Calculated properties

| Formula | Symmetry | System | Method | Mean atomic volume [A^3/atom] | experiment |
|---|---|---|---|---|---|
| LuTaOs₂ | Fm3̄m, no. 225 | without spin polarization | DFT-r2SCAN | 16.9 | - |
| NaB₂F₇ | C2/c, no. 15 | without spin polarization | DFT-PBE | 14.4 | - |
| SrSeO₃ | P2₁3, no. 198 | - | DFT-r2SCAN | 16.8 | SrSeO3 (P21/m): volume 15.29 Å³/atom (295 K, diffraction) |
| TlY2AsSe2 | R-3m | - | r2SCAN+rVV10 | 27.5 | - |
| Fe₃O₄ | Cmcm, no. 63 | - | DFT-r2SCAN | 9.6 | Fe3O4 (Fd-3m): volume 10.57 Å³/atom (293 K, diffraction) |
| LiNbO3-type ZnTiO₃ | - | - | r2SCANh | 10.2 | - |
| NiCo2O6 | C2/m | - | r2SCAN+U | 10.4 | - |
| GdYF₆ | P2₁/m, no. 11 | - | DFT-r2SCAN | 12.3 | - |
| CoFe₂O₄ | P4₁22, no. 91 | - | r2SCAN+U | 10.6 | - |
| Ta3CN | P3m1 | - | DFT-r2SCAN | 12.6 | - |
| LiBO2 | Pna21 | - | DFT-r2SCAN | 9.4 | LiBO2 (P21/c): volume 9.26 Å³/atom (diffraction) |
| Rb2MnCl2F4 | I4/mmm | - | r2SCAN+U | 20.0 | - |
| CdCrF6 | R-3 | - | r2SCAN+U | 13.3 | volume 13.42 Å³/atom (diffraction) |
| La₃Y₃FePb₂ | P6̄2m, no. 189 | - | DFT-PBEsol | 29.2 | - |
| EuB₂OF₆ | P1, no. 1 | - | DFT-r2SCAN | 11.2 | - |
| W₁₀Si₂₀N₄₀Se₃ | C2, no. 5 | - | r2SCAN+rVV10 | 12.1 | - |